Simulation summary

Formula	Symmetry	System	Method	Result	experiment
SnGeSSe	No. 160	-	r2SCAN	volume 24.6 Å³ per atom	-
Cs2HgIBr3	Immm	-	PBEsol	directional harmonic mean hole mass ⟨1/mh*⟩⁻¹ 0.416 m_0; Hill shear modulus 4.71 GPa; Hill-averaged Young's modulus 12.82 GPa; ν (Hill average) 0.361; polycrystalline P-wave velocity 2.131 km s⁻¹	-
Mo₅Ta	No. 65	-	LDA	DOS near EF (about ±0.2 eV) 0.516 states/eV per atom	-
InZn₂	No. 59	-	AM05+SOC	DOS near EF (about ±0.2 eV) 0.351 states/eV per atom	-
AuSnAs	R3m	-	PET-MAD-S 1.6+D3(BJ) (machine-learned potential)	lowest Γ-point phonon frequency excluding acoustic modes (imaginary reported as negative) 60.49 cm^-1	-
TaZr₃C₂N₂	No. 166	-	HSE06	elastic modulus C33 501.1 GPa; elastic modulus C44 211.9 GPa; ν (Hill average) 0.223; polycrystalline P-wave velocity 7.781 km s⁻¹; transverse sound velocity vt of the polycrystalline aggregate 4.646 km s⁻¹; elastic Debye temperature θD 671.0 K	-
WTa₂Si₆	No. 21	-	r2SCAN+SOC	DOS near EF (about ±0.2 eV) 0.261 states/eV per atom	-
GaIn₃SbAs₃	No. 38	-	PBEsol	calculated band-gap energy 0.00 eV	-
FeCu4S4	I-42m	+2% uniaxial strain along [001]	HSE06	volume 17.3 Å³ per atom	-
LuTaN2	P63/mmc	-	MACE-MPA-0 (machine-learned potential)	volume 11.5 Å³ per atom	-
orthorhombic CrB	-	+2.25% [001]/[010] shear strain	LDA	lowest Γ-point phonon frequency excluding acoustic modes (imaginary reported as negative) 290.8 cm^-1	-
BiIn	No. 129	biaxially strained by +2.4% in the (001) plane	rev-vdW-DF2	volume 31.9 Å³ per atom	unstrained BiIn (P4/nmm): volume 29.88 Å³/atom (diffraction)
Zn₂Sr₃Ba	No. 99	uniaxial strain ∥ [001]: +1%	HSE06	DOS near EF (about ±0.2 eV) 0.833 states/eV per atom; strain energy per atom 0.301 meV per atom; uniaxial stress (tension positive) 0.278 GPa	-
Al₂Ga₂N₃As	No. 35	-	LDA	volume 13.2 Å³ per atom	-
Mg₂Si₂P₃As	No. 5	-	PBEsol	calculated band-gap energy 1.11 eV	-
Ga3Al2P2N3	R3m	-	HSE06	DOS near EF (about ±0.2 eV) 0.039 states/eV per atom	-